- B2 TiCo in Pm-3m, cubic: PET-OMATPES (a learned potential that was trained on r2SCAN), at its own relaxed structure and not DFT's formation energy from the elements -0.42 eV per atom; vs measured: formation enthalpy -82.6 kJ/mol (298 K, direct synthesis calorimetry)
- zircon-type HoPO4: rev-vdW-DF2 formation energy from the elements -3.18 eV per atom; vs measured: formation enthalpy -1972 kJ/mol (powder, 298.15 K, oxide-melt solution calorimetry)
- L21 Ni2NbAl: LDA formation energy from the elements -0.47 eV per atom
- chalcopyrite AgFeSe2: r2SCANh formation energy from the elements -0.39 eV per atom
- Tl3TaS4 in I-43m, cubic: HSE06, corrected for spin-orbit coupling formation energy from the elements -0.69 eV per atom
- PrPt in Pnma, orthorhombic: AM05 formation energy from the elements -1.03 eV per atom; vs measured: PrPt (Cmcm): formation enthalpy -206.9 kJ/mol, or -1.072 eV/atom (298 K, high temperature calorimetry)
- chalcopyrite CuAlSe2: PBE0 formation energy from the elements -0.82 eV per atom
- grossite CaAl4O7, r2SCAN-optimized structure: RPA formation energy from the elements -3.39 eV per atom; vs measured: formation enthalpy -950.7 kcal/mol, or -3.436 eV/atom (298 K)
- MnB4 in P2_1/c, monoclinic: vdW-DF2 formation energy from the elements -0.17 eV per atom
- BeAlSiO4(OH) in P2_1/c, monoclinic: GGA-PBEsol formation energy from the elements -2.64 eV per atom; vs measured: formation enthalpy -2533 kJ/mol, or -2.9169 eV/atom (euclase, 298 K)
- TlGaTe2 in I4/mcm, tetragonal: vdW-DF-cx formation energy from the elements -0.34 eV per atom
- tetragonal CsPb2Br5 in I4/mcm, tetragonal: B3LYP formation energy from the elements -1.32 eV per atom